rhombohedral TiSnO3 (space group R-3) / HSE06 / calculated minimum direct band gap: 2.99 eV / calculated SOC-corrected band gap: 2.51 eV / crystallographic density Dx: 4.17 g cm⁻³ / ΔE vs. competing phases: 7 meV atom⁻¹; vs measured: band gap 1.82 eV (powder, diffuse reflectance)